| crystal | space group | case | method | volume per atom [Å³ per atom] | experiment |
|---|---|---|---|---|---|
| Mg4CuPdGe2 | P-6m2 | +2% uniaxial strain along [1-100] | DFT (r2SCAN) | 17.7 | - |
| Mg2Pt2Ga3 | C2/m | - | DFT (r2SCAN) | 17.0 | - |
| CuAgAl2S2Te2 | P1 | P1 ordering, 58% unlike pairs | MACE-MPA-0 (machine-learned potential) | 24.8 | - |
| tetragonal TlInSe2 | I4/mcm | - | PET-OMAD-S (machine-learned potential) | 27.1 | volume = 27.90 Å³/atom (diffraction) |
| Co2Ag | I4/mmm | - | PET-OMat-S (machine-learned potential) | 13.3 | - |
| Ag4Pt4Bi | I4/mmm | - | PET-OMat-S (machine-learned potential) | 17.7 | - |
| Zr4TaGe3 | I4/mcm | - | DFT (PBEsol) | 18.4 | - |
| Zr3TaPt4Pd8 | I4/mmm | - | PET-OMat-S (machine-learned potential) | 16.2 | - |